Calculated properties

Measurements on unstrained InP (zinc blende, F-43m) find a highest zone-centre phonon of 305 cm⁻¹ (single crystal, 300 K, Raman scattering). When wurtzite InP [P6$_3$mc] (biaxial ε$_∥$ = -2.4%, (11$\bar{2}$0) plane) is calculated with DFT-PBEsol (remark: without LO-TO splitting), the highest zone-center phonon is 342 cm⁻¹.
When triclinic Sn$_3$PtS$_4$Se$_2$Te$_2$ [P1] is calculated with r2SCAN+D3(BJ) (remark: without LO-TO splitting), the highest zone-center phonon is 301 cm⁻¹.